Computed values

PET-MAD-S 1.6 (machine-learned potential) run on In3Ga2P3As2 (space group Cm, monoclinic) finished: Voigt–Reuss–Hill shear modulus = 35.31 GPa, E_VRH = 89.56 GPa
LDA run on ordered GaTe0.25Se0.75 (space group P3m1, trigonal), tin incorporated on the gallium sublattice (site 2 of 4), 1 of 16 replaced (remark: doubtful: it includes the strain energy of another functional's geometry) finished: energy of substitution = 1.36 eV
PBEsol run on germanium carbide (space group P-6m2, hexagonal) finished: calculated band gap = 1.38 eV
r²SCAN run on ordered Ta0.5Nb0.5C (space group P-6m2, hexagonal), tungsten incorporated on the niobium sublattice, 1 of 8 replaced finished: energy of substitution = 1.36 eV
optB88-vdW run on rock-salt LiCl (space group Fm-3m), (110) surface, 3.6 Å film finished: surface energy γ = 0.45 J m-2
PBE run on In2Ga2As3Sb (space group Amm2) finished: formation enthalpy = -0.21 eV per atom
LDA run on ordered In0.5Al0.5N (space group Pmn21, orthorhombic), neutral indium vacancy, calculated in a cell of 32 atoms finished: calculated largest energy gap near the Fermi level = 0.795 eV, calculated gap between the highest occupied and lowest unoccupied levels = 0.000 eV [observed: In0.5Al0.5N (alloy, wurtzite, P63mc): optical gap = 2.56 eV (film, sputtered on sapphire, degenerate n-type 10^20-10^21 cm-3, Burstein-Moss shifted)]
PBE+D3(BJ) run on indium monotelluride (010) (space group C2/m, monoclinic), slab thickness = 6.7 Å finished: valence band maximum below the vacuum level = 4.75 eV
r²SCAN run on AuYS2 (space group P3m1), (11-20) surface, 11.0 Å film finished: valence band maximum below the vacuum level = 4.14 eV
HSE06@PBE run on boron nitride (space group Fmm2, orthorhombic), free-standing 2D crystal, 2 layers thick finished: calculated Eg (direct) = 5.756 eV [observed: BN (hexagonal (h-BN), P63/mmc): smallest direct gap = 6.4 eV (film, 300 K, photocurrent spectroscopy)]
HSEsol run on YScInN3, (010) film, about 7 Å thick (on the ordered crystal's own axes), with Bi for the outermost Y finished: calculated band gap = 1.25 eV
HSE06 run on 2H-molybdenum(IV) sulfide (space group P63/mmc, hexagonal), neutral molybdenum vacancy, calculated in a cell of 24 atoms (remark: doubtful: the moment doesn't fit the electron count, so bands are partly filled on this k-mesh) finished: calculated gap between the highest occupied and lowest unoccupied levels = 0.000 eV, total spin moment ms of the cell = 1.5 μB, max. atomic spin moment ms = 0.183 μB